Calculated properties

Co2NiSi6 (space group P-3m1), (10-10) surface, 9.7 Å film; DFT (LDA); work function 5.19 eV
SrSi2, (001) film, ca. 8 Å thick, outermost silicon exchanged for germanium; r²SCAN+D3(BJ); work function 3.67 eV
(010) orthorhombic PtSi surface (space group Pnma), 7.2 Å thin film; DFT-PBEsol; work function 4.94 eV; vs measured: PtSi (Pnma): work function = 5.4 eV (approximate mid-value of reported values)
(11-20) delafossite PdCoO2 surface (space group R-3m), 5.7 Å thin film; DFT-PBE; work function 4.82 eV; vs measured: PdCoO2 (R-3m): work function = 7.8 eV (single crystal, (0001) face, scanning tunnelling microscopy)
(110) NbCo2Al surface (space group P4/mmm), 5.9 Å thin film; DFT (r2SCAN); work function 4.37 eV
(10-10) ZrN surface (space group P6_3/mmc), 5.5 Å thin film; DFT-PBEsol; work function 3.48 eV; vs measured: ZrN (Fm-3m): work function = 3.9 eV
(001) ordered CoGe0.5Si0.5 surface (space group P2_1), 13.7 Å thin film; TPSS; work function 4.45 eV
Sn2TeSSe2 (space group P2/m), sheet, 2 layers; hybrid DFT (HSE06); work function 5.68 eV
Sb, (0001) film, about 7 Å thick, with Bi for the outermost Sb; DFT-PBEsol (remark: doubtful); work function 3.75 eV
NbC, (001) film, ca. 11 Å thick, outermost niobium exchanged for hafnium; DFT (r2SCAN); work function 3.29 eV
(100) CuAl6 surface (space group C2/m), 11.2 Å thin film; DFT (LDA); work function 4.25 eV
(100) WGeSi surface (space group Cmcm), 4.6 Å thin film; DFT (LDA); work function 4.76 eV